Q: What does LAK give for Ag1 Li2 Na1 S2 (space group P-4m2, No. 115)?
A: The energy of mixing from NaLiS and AgLiS in the F-43m structure is 0.055 meV/atom.

Task: estimate the GGA-PBEsol result for a Te-on-Cl substitution (TeCl) in Cl2 Co1 H4 O2 (space group C2/m, No. 12) (12.5% Te) (remark: doubtful).
Answer: calculated widest gap near the Fermi level 0.463 eV

Task: estimate the rev-vdW-DF2 result for I6 Mn1 Ti1 (space group R3, No. 146).
Answer: largest spin moment on one atom 4.193 μB

Q: What does LDA give for an Al-on-Ge substitution (AlGe) in α-quartz germanium dioxide (space group P3<sub>2</sub>21, No. 154) (11.1% Al)?
A: The calculated widest gap near the Fermi level is 3.250 eV and the calculated gap between filled and empty levels is 0.033 eV.
Experiment gives undoped GeO2 (hexagonal, quartz type, P3121) a band gap of 6.6 eV.

Task: estimate the LDA result for a (001) slab of K1 Na1 Te1 (space group Pnma, No. 62) (18.5 Å film) (remark: doubtful: it includes the strain energy of another functional's geometry).
Answer: surface energy 0.35 J/m2

Q: What does LDA give for F substituting for O (site 2 of 6) in WMoO6 (space group Pm) (under +3% of biaxial strain in the (001) plane (on the ordered crystal's own axes), 1 in 24) (remark: doubtful: it includes the strain energy of another functional's geometry)?
A: The substitution energy is -0.81 eV.

Q: What does GGA-PBE give for a (11-20) slab of Cd1 Se2 Zn1 (space group P3m1, No. 156) (4.2 Å film)?
A: The mean distance to the nearest neighbour is 2.457 Å, the distance between the film's outermost nuclei is 2.718 Å and the shortest distance between two atoms is 2.404 Å.

Task: estimate the GGA-PBE result for a slab cut parallel to the (110) plane of indium phosphide (InP) (about 8 Å thick, with Y for the outermost In).
Answer: calculated smallest direct gap 0.732 eV

Q: What does GGA-PBE give for a neutral Li interstitial defect (Li<sub>i</sub>) in γ-magnesium hydride (24-atom cell, H-rich)?
A: The defect formation energy is 1.35 eV.

Task: estimate the HSE06@PBE result for the (11-20) surface of CdZnSeTe (space group R3m) (4.3 Å film).
Answer: calculated band gap 2.87 eV

Q: What does GGA-PBE give for the (11-20) surface of InGaMgO4 (space group R3m) (6.7 Å film) (remark: doubtful: it includes the strain energy of another functional's geometry)?
A: The surface energy is 1.14 J/m2.

Task: estimate the r²SCAN result for a neutral N vacancy (VN) (next to 4 Ga and 2 Sc) in Ga1 N4 Sc3 (space group P4/mmm, No. 123) (32-atom cell, from the pure elements).
Answer: defect formation energy 2.26 eV

Task: estimate the PBE+D3(BJ) result for 2H-tantalum disulfide.
Answer: lattice constant a 3.301 Å, lattice constant c 11.71 Å, density 7.369 g/cm³, mean distance to the nearest neighbour 2.468 Å and mean spacing of the layers 5.854 Å
Experiment gives TaS2 (P63/mmc) a = 3.315 Å (powder X-ray diffraction) and a density of 6.86 g/cm³ (hexagonal).

Q: What does GGA-PBEsol give for the (110) surface of LiFe2ZnAs2 (space group Pmma) (7.7 Å film) (remark: doubtful)?
A: The work function is 4.58 eV.

Task: estimate the PBE+D3(BJ) result for Hg substituting for Ga (site 1 of 4) in Ga4Se3S (space group P3m1) (1 in 16).
Answer: lattice constant a 3.767 Å, lattice constant c 15.66 Å, mean distance from the doped site to its 4 nearest neighbours 2.570 Å and change in volume per atom -0.090 %

Q: What does LDA give for the (11-20) surface of Al2AsP (space group P3m1) (5.9 Å film)?
A: The electron affinity is 4.71 eV.

Q: What does revPBE give for Ag1 W3 (space group Fm-3m, No. 225)?
A: The volume is 16.6 Å³/atom.

Q: What does GGA-PBEsol give for an Au-on-Ni substitution (AuNi) in cubic perovskite potassium nickel trifluoride (1 in 6)?
A: The lattice constant a is 4.039 Å, the mean distance from the doped site to its 6 nearest neighbours is 2.249 Å and the change in volume per atom is 4.804 %.

Task: estimate the GGA-PBEsol result for a (001) slab of beta-iron monoboride (7.9 Å film).
Answer: work function 4.84 eV
Measurements on FeB (Pnma) find a work function of 3.6 eV.

Q: What does CHGNet 0.3.0 (machine-learned potential) give for the (0001) surface of Fe2O3 (space group R-3c) (6.6 Å film)?
A: The surface energy is 0.75 J/m2.
As measured, Fe2O3 (haematite, R-3c) has a mean surface energy of 1.357 J/m² (surface free energy in vacuo).

Q: What does GGA-PBEsol give for Ag1 Co1 Cu2 (space group Pmm2, No. 25)?
A: The density of states within about 0.4 eV of the Fermi level is 0.848 states/eV per atom, the spin polarisation near the Fermi level is -61.67 % and the largest spin moment on one atom is 1.580 μB.

Task: estimate the GGA-PBE result for a neutral Bi vacancy (VBi) in potassium bismuth sulfide (KBiS<sub>2</sub>) (space group R-3m, No. 166) (28-atom cell).
Answer: mean outward shift of the defect site's first shell of neighbours 0.220 Å and largest shift of a host atom 0.253 Å

Q: What does GGA-PBEsol give for a (010) slab of tantalum pentoxide (Ta<sub>2</sub>O<sub>5</sub>) (space group Cmmm, No. 65) (19.7 Å film)?
A: The electron affinity is 4.73 eV.
Measurements on Ta2O5 (phase not stated) find an electron affinity of 3.3 eV.

Task: estimate the BLYP result for Bi1 O14 Sb3 Sn4 (space group R-3m, No. 166).
Answer: hole mass (harmonic mean over directions) 3.077 m_e